When CsNa₂RhCl₆ in R3̄ (P = 4 GPa) is calculated with MN12-SX, the calculated minimum vertical band gap is 4.377 eV.
When CsK₂Br₃ in Immm (P = 2 GPa) is calculated with GW (G0W0@HSE06), the calculated minimum vertical band gap is 7.348 eV.
When In2GaAlAs4 in Pmm2 is calculated with HSE06, the calculated minimum vertical band gap is 1.085 eV.
When CsRbYInO₄ in P2/m is calculated with DD-RSH-CAM, the calculated minimum vertical band gap is 5.593 eV.
We ran HSE06 on Li9NTe3 in Pm-3m and found that its calculated minimum vertical band gap is 2.690 eV.
When CdZn3Te4 in P-4m2 (-1.6% biaxial strain in the (001) plane) is calculated with r2SCAN, the calculated minimum vertical band gap is 1.547 eV.
We ran HSE03 on ZrIrSb in F4̄3m (biaxial ε_∥ = -2.4%, (001) plane) and found that its calculated minimum vertical band gap is 2.339 eV. In the lab, unstrained ZrIrSb (F-43m) shows a smallest direct gap of 1.9 eV (powder, diffuse reflectance).
We ran HSE06 on RbNa₂H₃ in Immm and found that its calculated minimum vertical band gap is 4.176 eV.